O-site N (N_O) (site 3 of 6) in O5 Ta1 V1 in Pmm2 (5% N) was studied in LDA+U (remark: doubtful: the moment doesn't fit the electron count, so bands are partly filled on this k-mesh), where its total spin moment m_s of the cell equals 0.875 Bohr magnetons and its maximum atom-resolved spin moment equals 0.450 Bohr magnetons.

Within LDA, a neutral Mg vacancy (site 2 of 4) in CdMg4S5 in Cm (30-atom cell) is found to have a total spin moment m_s of the cell of 1.91 Bohr magnetons and a maximum atom-resolved spin moment of 0.234 Bohr magnetons.

Within PBE, herzenbergite (SnS) is found to have a calculated lowest direct bandgap of 1.074 eV. As measured, it has a smallest direct gap of 1.5 eV (orthorhombic alpha).

Within PBE0@PBE, a two-dimensional (2D) nanosheet of Ga2 In1 S1 Se2 in Cm (2 layers) (remark: doubtful) is found to have an electron affinity (EA) of 3.54 eV.